Calculated properties

Q: What does PET-OMAD-S (machine-learned potential) give for In5N2P2As [#119]?
A: The Voigt–Reuss–Hill shear modulus is 33.00 GPa, the polycrystalline Young's modulus (Hill) is 87.27 GPa, the elastic stiffness constant C11 is 141.6 GPa, the elastic stiffness constant C12 is 40.45 GPa, the elastic stiffness constant C13 is 66.58 GPa and the elastic stiffness constant C33 is 106.6 GPa.

Q: What does GGA-PBE give for Al2GaAs3 [#63] (external pressure of 2 GPa)?
A: The density of states within about 0.4 eV of the Fermi energy is 0.374 states/eV per atom.

Q: What does GGA-PBEsol give for HfVO4 [I41md]?
A: The crystal density is 7.386 g/cm3, the mean NN distance is 1.933 Å, the unit cell dimension a is 6.598 Å, the length of lattice vector c is 6.061 Å and the ⟨d⟩ from the Hf site to its 6 NNs is 2.058 Å.

Q: What does LAK give for CrNb2HfC4 [#160] (remark: doubtful: the run may have ended in a false, metastable or unconverged electronic or spin state)?
A: The net magnetic moment μ is 0.03 Bohr magnetons per atom.

Task: estimate the PET-OMAD-S (machine-learned potential) result for α-ZrSi.
Answer: volume per atom 17.3 Å³ per atom
In the lab, it shows a volume of 17.41 Å³/atom (diffraction).

Q: What does r²SCAN give for ordered Hg0.2Cd0.8Te [#82] (keeping the HgZn4Te5 lattice)?
A: The mean NN distance is 2.682 Å and the ⟨d⟩ from the Cd site to its 4 NNs is 2.682 Å.

Q: What does MACE-MPA-0 (machine-learned potential) give for AuCoSi2As2 [#160]?
A: The lowest zone-center optical phonon frequency (negative if imaginary) is -49.06 cm⁻¹.

Task: estimate the r2SCAN+D3(BJ) result for Ga2NP [#156].
Answer: formation enthalpy -0.09 eV/atom

Q: What does GGA-PBEsol give for Sn3Hf3N8 [#166] ((11-20) biaxial strain, ε_∥ = +2%, ε_⊥ = 0)?
A: The avg. in-plane stress (+ = tension) is 8.585 GPa.

Task: estimate the GGA-PBE result for defect chalcopyrite ZnGa2Se4 [I-4] (+1% biaxial strain in the (001) plane).
Answer: average electron effective mass 0.14 m_e

Q: What does GGA-PBEsol give for FeCa3N3 [#176]?
A: The net magnetic moment μ is 0.00 Bohr magnetons per atom.

Q: What does GFN1-xTB (tight binding) give for AlGaIn4N6 [#156]?
A: The lowest zone-center optical phonon frequency (negative if imaginary) is 35.55 cm⁻¹.

Task: estimate the GGA-PBE result for RhSc6Te2 [#189] (remark: doubtful: it includes the strain energy of another functional's geometry).
Answer: formation enthalpy -0.79 eV/atom

Q: What does GGA-PBEsol give for ordered InP0.5As0.5 [#122] (remark: without LO-TO splitting)?
A: The top zone-centre optical mode is 316 cm⁻¹.

Task: estimate the r²SCAN result for cubic perovskite PbRbI3.
Answer: elastic stiffness constant C44 3.58 GPa, polycrystalline Poisson's ratio ν (Hill average) 0.308, longitudinal sound velocity v_l (polycrystalline) 2.445 km/s, speed of sound (shear waves, polycrystal) 1.288 km/s and elastic-constant Debye temperature T_D 115.7 K

Task: estimate the revTPSS result for Sb2Al3P4As [R3m] (remark: doubtful: it includes the strain energy of another functional's geometry).
Answer: formation enthalpy -0.09 eV/atom

Task: estimate the GGA-PBE result for ordered InAs0.5Sb0.5 [#115].
Answer: bulk modulus K 42 GPa

Task: estimate the HSE03 result for α-V2O5 (external pressure of 2 GPa).
Answer: computed E_g^dir 3.236 eV
Experiment gives V2O5 (Pmmn) at ambient pressure a smallest direct gap of 2.3 eV (powder, diffuse reflectance).

Q: What does GGA-PBE give for orthorhombic NiGe [Pnma]?
A: The formation enthalpy is -0.31 eV/atom.

Task: estimate the GGA-PBEsol result for Bi2S2Te [I4/mmm] (at 2 GPa).
Answer: unit cell dimension a 4.509 Å, length of lattice vector c 12.71 Å, crystal density 7.834 g/cm3, mean NN distance 2.883 Å and ⟨d⟩ from the Bi site to its 4 NNs 2.701 Å

Q: What does GGA-PBE give for MnZnSeS [#156] (under biaxial strain of +0.8% in the (0001) plane)?
A: The unit cell dimension a is 4.042 Å, the length of lattice vector c is 26.19 Å, the crystal density is 4.146 g/cm3, the mean NN distance is 2.443 Å, the distance from zinc to the closest atom in its first coordination shell is 2.364 Å and the longest Zn–neighbour distance in the first coordination sphere is 2.485 Å.

Task: estimate the r²SCAN result for ordered Sn0.25Si0.25Ge0.5 [#8] (under biaxial strain of -1% in the (001) plane).
Answer: unit cell dimension a 13.50 Å, unit-cell edge length b 4.073 Å, length of lattice vector c 7.187 Å, crystal density 4.978 g/cm3, mean NN distance 2.449 Å and distance from silicon to the closest atom in its first coordination shell 2.385 Å

Task: estimate the LDA result for InZnPS [#160].
Answer: m_h* (harmonic average over directions) 0.202 m_e

Q: What does GGA-PBE give for orthorhombic NiSi [#62] (+1% uniaxial strain parallel to [001])?
A: The density of states within about 0.2 eV of the Fermi energy is 0.300 states/eV per atom, the energy relative to the unstrained structure is 0.609 meV per atom and the uniaxial stress σ (positive in tension) is 1.307 GPa.